DFT results

r2SCAN+rVV10 predicts that Cd(OH)Cl (cadmium hydroxychloride) (space group P3m1, trigonal) has a ΔE_f of -1.32 eV per atom. Experiment gives Cd(OH)Cl (P63mc) a formation enthalpy of -498 kJ/mol (powder, 298 K, observed value from the National Bureau of Standards thermochemical tables).